WC gives In1 Ni1 Ti1 Zn1 (F-43m, no. 216) a V/N of 14.8 Å^3/atom. r2SCAN predicts that As2 Cs4 K1 Na1 (P-6m2, no. 187) has a V/N of 42.4 Å^3/atom. BEEF-vdW predicts that Hf4 Ni1 Pd7 Sn4 (P-43m, no. 215) has a V/N of 17.9 Å^3/atom. MACE-MPA-0 (machine-learned potential) predicts that As2 Ba1 Sb1 (C2/m, no. 12) has a V/N of 31.0 Å^3/atom. CHGNet 0.3.0 (machine-learned potential) gives Ru3 Ta1 Ti2 (Cmmm, no. 65) a V/N of 15.2 Å^3/atom. r2SCAN predicts that Si4 Ti1 Zr5 (P4/m, no. 83) has a V/N of 18.2 Å^3/atom. r2SCAN predicts that In3 Ir2 Mg3 Pd1 (P-62m, no. 189) has a V/N of 18.0 Å^3/atom. r2SCAN predicts that Au2 In1 O4 Sb1 (P2/m, no. 10) has a V/N of 15.9 Å^3/atom. HSE06 predicts that Ba2HgSb2 (Cmc21) has a V/N of 38.1 Å^3/atom. PBEsol gives Ag1 Cu2 Mg1 (I-4m2, no. 119) a V/N of 14.2 Å^3/atom. PBEsol gives HgMg4SeTe4 (Cm) a V/N of 32.1 Å^3/atom. EAM (force field) gives Al3 Cu1 Pd2 (P-3m1, no. 164) a V/N of 15.5 Å^3/atom. PET-MAD-S 1.6 (machine-learned potential) predicts that Fr2 Mg1 S2 (Ibam, no. 72) has a V/N of 34.6 Å^3/atom. rev-vdW-DF2 predicts that Br3 I1 O2 Y4 (Cm, no. 8) has a V/N of 26.3 Å^3/atom. r2SCAN gives Ag3 Co1 Cu3 Ru1 (P2/m, no. 10) (remark: doubtful) a V/N of 14.0 Å^3/atom. r²SCAN+D3(BJ)-ATM predicts that Al1 Sn2 Ti5 (I4/mcm, no. 140) has a V/N of 17.8 Å^3/atom. PBEsol predicts that Ca1 Fe1 Ni1 Si2 (I-4m2, no. 119) has a V/N of 14.7 Å^3/atom. PBEsol predicts that At4 Ba4 Pb1 (C2/m, no. 12) has a V/N of 50.0 Å^3/atom. PBEsol gives Al1 Co5 Ga4 (P4/mmm, no. 123) a V/N of 11.4 Å^3/atom. PET-OMat-S (machine-learned potential) predicts that Ni1 Yb1 (Pnma, no. 62) (remark: doubtful: it relaxed to a cell whose proportions differ from the given one's by over 8%) has a V/N of 18.8 Å^3/atom. MS-PBEl predicts that As1 Hf2 Mg2 Sb1 (Cmcm, no. 63) has a V/N of 21.5 Å^3/atom. HSE06 predicts that Si3 Sn1 (Pmmn, no. 59) has a V/N of 23.3 Å^3/atom. As measured, Al1 Sb1 (F-43m) has a volume of 28.86 Å³/atom (diffraction). SevenNet-0 (machine-learned potential) predicts that Al1 Sb1 (P42/mnm, no. 136) has a V/N of 31.6 Å^3/atom. r2SCAN predicts that Ba3AuAg3 (C2/m) has a V/N of 33.3 Å^3/atom.